Simulation summary

Crystal & Space group & Case & Method & Remark & Result & expt. \\
\hline
tetragonal Nb8Ir & No. 139 & - & SevenNet-l3i5 (machine-learned potential) & without LO-TO splitting & highest zone-center phonon frequency 189 cm⁻¹ & - \\
In5Al2P4As3 & R3m & +2.4% biaxial strain in the (0001) plane, other dimensions held & r2SCAN+D4 & - & energy relative to the unstrained cell 14.49 meV/atom; mean in-plane stress, positive in tension 3.664 GPa & - \\
B2 cobalt monosilicide & - & - & LDA & without LO-TO splitting & highest zone-center phonon frequency 286 cm⁻¹ & CoSi (B20 cubic, P213): highest zone-centre phonon 423.4 cm⁻¹ (single crystal, 40 K, inelastic neutron scattering) \\
monoclinic Mg2LiInSe4 & No. 8 & - & r²SCAN & - & computed band gap 1.77 eV & - \\